First-principles data

With vdW-DF-cx, we obtain for orthorhombic WMoO6 (tungsten molybdenum oxide) in No. 38 a ΔH_f of -2.2 eV per atom.
With r2SCAN+D3(BJ), we obtain for a sheet of Al3Se2S (remark: doubtful) a m_e* of 0.52 m_0.
Calculations on tetragonal lead titanate in No. 99 with SCAN yield a mean atomic volume of 13 A^3/atom. In experiments on it, the volume is 12.63 Å³/atom (diffraction).
Calculations on CrO2 in Pnma (spins alternating (010) planes) with GGA-PBE yield a net magnetization of 0.0 Bohr magnetons per atom. Measurements on CrO2 (P42/mnm) find a saturation moment per atom of 0.667 μB (0 K).
Calculations on InGa3N3Sb in P3m1 (+1% biaxial strain in the (0001) plane) with rev-vdW-DF2 yield an a of 3.235 angstrom, a cell length c of 14.31 angstrom, a mass per unit volume of 6.241 g/cm3, a mean NN distance of 2.100 angstrom, a shortest In–neighbor distance in the first coordination shell of 2.258 angstrom and a distance from indium to the furthest atom in its first coordination sphere of 2.258 angstrom.
With GGA-PBEsol, we obtain for infinite-layer CaCoO2 in No. 123 a mean atomic volume of 11 A^3/atom.
With GGA-PBEsol, we obtain for L10 MnGa (spins alternating (001) planes) a mean atomic volume of 13 A^3/atom.
With GGA-PBE, we obtain for orthorhombic Zn3SO2 in No. 36 (+0.5% biaxial strain in the (001) plane) a mean atomic volume of 15 A^3/atom.